Compound  Symmetry  System  measured  Functional  Remark  Result
TiAl3-type InPd3  -  +0.75% uniaxial strain along [110]  -  DFT-PBEsol  -  calculated band gap 0.0 eV
AlAu5  Cmmm, #65  -  -  DFT-PBEsol  -  formation energy -0.2 eV per atom
ordered Mg0.2Cd0.8S  I-4m2, #119  -  -  BEEF-vdW  -  calculated smallest direct gap 1.428 eV
Ag2O3  Fdd2, #43  -  volume 12.36 Å³/atom (diffraction)  PBEsol0  -  volume 12 Å³ per atom
CoPt5  P-62m  -  -  DFT-HSE06  doubtful: the run may have ended in a false, metastable or unconverged electronic or spin state  formation energy -0.1 eV per atom
PbSnGe2  Pmc21, #26  -  -  PET-OMat-S (machine-learned potential)  -  formation energy 0.2 eV per atom
LaCO3F  P-62m, #189  +1.2% shear strain between [0001] and [11-20]  -  OFR2  -  calculated band gap 4.6 eV
Ga5Rh4Ru  P4/mmm, #123  -  -  DFT-HSE06  -  bulk modulus 216 GPa